First-principles data

monoclinic ordered Al0.5In0.5N (Cm), +1.5% isotropic strain within the (001) plane / vdW-DF2 / harmonic mean of the directional hole effective masses 0.439 m_e
Sr2InTaO6 (I4/m) / GLLB-SC / theoretical direct band gap 6.848 eV [measured: Sr2InTaO6 (P21/c): band gap 3.84 eV (powder, diffuse reflectance)]
trigonal ordered WReS3.5Se0.5 (P3m1) / DFT-PBE / DOS within ~0.4 eV of E_F 0.388 states/eV per atom
CuPt-ordered Ga0.5Al0.5As (R3m), -4.5% uniaxial deformation along [0001], cell otherwise fixed / MACE-MPA-0 (machine-learned potential) / strain energy 21.49 meV per atom / uniaxial stress (tension positive) -6.638 GPa
tetragonal ordered Mg0.25Cd0.25Zn0.5Te (P-4m2) / SCAN / theoretical direct band gap 1.515 eV
orthorhombic Sn2GePb (Pmm2) / SevenNet-0 (machine-learned potential) / Hill-averaged shear modulus G_H 7.01 GPa / VRH-averaged elastic modulus E 19.69 GPa / ν_VRH 0.405 / longitudinal wave speed c_L in a polycrystal 2.688 km s⁻¹ / polycrystalline transverse sound velocity 1.075 km s⁻¹ / Debye temperature from elastic wave velocities 110.4 K
V3Hf2Ta3C8 (Pm), +1% biaxial strain in the (100) plane / DFT-PBEsol / DOS within ~0.4 eV of E_F 0.463 states/eV per atom / strain energy 4.562 meV per atom / avg. in-plane stress (+ = tension) 6.583 GPa
cubic ordered Cd0.25Hg0.75Se (P-43m), -1.5% isotropic strain within the (001) plane / PET-MAD-S 1.6 (machine-learned potential) / strain energy 1.311 meV per atom / avg. in-plane stress (+ = tension) -0.458 GPa
SnSi7 (R3m) / DFT-PBE (remark: doubtful: the gap is so narrow that the bands may be crossed or inverted) / theoretical direct band gap 0.362 eV
monoclinic Ba2SrSn3O9 (P2/m), fixed Ba2SrTi3O9 cell / DFT-PBEsol / mean nearest-neighbour distance 2.134 Å / Sn-site bond length averaged over the 6 nearest neighbours 1.978 Å
SnSiO4 (Cc) / MACE-MPA-0 (machine-learned potential) / atomic volume 22 Å³/atom
BPS4 (I222), +3.6% biaxial strain in the (001) plane / CHGNet 0.3.0+D3(BJ) (machine-learned potential) (remark: doubtful: it relaxed to a cell whose proportions differ from the given one's by over 8%) / strain energy 1.712 meV per atom / avg. in-plane stress (+ = tension) 0.451 GPa
rhombohedral TaV2MoO6 (R3), under uniaxial strain of -1% in the [0001] direction / DFT-PBE / DOS within ~0.2 eV of E_F 0.474 states/eV per atom / spin polarization ratio near the Fermi energy 76.03 % / largest local spin magnetic moment μ_spin 1.478 μ_B / strain energy 0.741 meV per atom / uniaxial stress (tension positive) -2.059 GPa
monoclinic ordered InGa0.5Al0.5O3 (Cm) / MACE-MPA-0 (machine-learned potential) (remark: without LO-TO splitting) / highest-frequency Γ mode without LO–TO splitting 687 cm-1
orthorhombic GeSi11 (Pmm2), +3% uniaxial deformation along [010], cell otherwise fixed / GFN1-xTB (tight binding) / harmonic mean of the directional hole effective masses 0.300 m_e / strain energy 8.757 meV per atom / uniaxial stress (tension positive) 4.055 GPa
orthorhombic PtCoPd (Imm2) / EAM (force field) (remark: without LO-TO splitting) / highest-frequency Γ mode without LO–TO splitting 226 cm-1